With PET-OMAD-S (machine-learned potential), we obtain for zinc(II) sulfide (R3m) (remark: without LO-TO splitting) a top optical phonon of 336 cm⁻¹. Measurements on ZnS (F-43m) find a highest zone-centre phonon of 277 cm⁻¹ (Raman scattering at room temperature).
With DFT-PBEsol, we obtain for In₂GaN₂As (P3m1) an elastic constant C44 of 23.31 GPa, a Poisson's ratio (Hill average) of 0.355, a Vickers hardness (empirical estimate) of 4.788 GPa, a longitudinal speed of sound in a polycrystal of 4.728 km/s, a transverse speed of sound in a polycrystal of 2.239 km/s and an elastic Debye temperature of 288.3 K.
With DFT-HSE06, we obtain for TiNiAl (P6₃/mmc) an energy of formation of -0.51 eV per atom.
With vdW-DF-C09, we obtain for TaMo₂ (P4/mmm) a density of states within about 0.2 eV of the Fermi level of 0.475 states/eV per atom.
With rev-vdW-DF2, we obtain for BaCu₂GeSe₄ (I222) (biaxially strained by -1.5% in the (001) plane) a volume of 26.1 Å³ per atom.
With DFT-r2SCAN, we obtain for Nb3B4 (Immm) a volume of 10.5 Å³ per atom. Experimentally, it has a volume of 10.97 Å³/atom (diffraction).
Calculations on LuNi₄In (F4̄3m) with DFT-PBEsol yield an energy of formation of -0.42 eV per atom.
Calculations on KScTeSe (P1) with DFT-HSE06 yield a bulk modulus of 36 GPa.
With r²SCAN+rVV10, we obtain for AuAlS2 (P2/c) a hole mass (harmonic mean over directions) of 0.362 m_e.
Calculations on LuScZnIn (I4/mmm) with rev-vdW-DF2 (remark: doubtful: it includes the strain energy of another functional's geometry) yield an energy of formation of -0.41 eV per atom.
With DFT-PBEsol, we obtain for NiAlCu₂ (I4̄m2) an elastic constant C13 of 155.9 GPa, an elastic constant C33 of 201.2 GPa, an elastic constant C44 of 106.4 GPa, a Drude plasma energy (mean over directions) of 6.855 eV, a Drude plasma energy (in the basal plane) of 6.156 eV and a Drude plasma energy (along c) of 8.072 eV.
With HSEsol, we obtain for Zr2FeGe (P21/m) (remark: doubtful: it relaxed to a cell whose proportions differ from the given one's by over 8%) a density of states within about 0.2 eV of the Fermi level of 0.266 states/eV per atom.
With MACE-MPA-0 (machine-learned potential), we obtain for wurtzite BeTe (P63mc) an energy relative to the zinc blende structure of 4.88 meV/atom.
With PET-OMAD-S (machine-learned potential), we obtain for ordered Be₂ZnS₁.₅Se₁.₅ (P3m1) a volume of 17.3 Å³ per atom.
Calculations on ordered As₂Se₁.₅Te₁.₅ (Cm) (biaxially strained by -2% in the (100) plane) with GW (G0W0 from r²SCAN) yield a calculated smallest direct gap of 0.803 eV.
Calculations on NbNi₈ (I4/mmm) with DFT-r2SCAN yield a net moment of 0.28 μB per atom.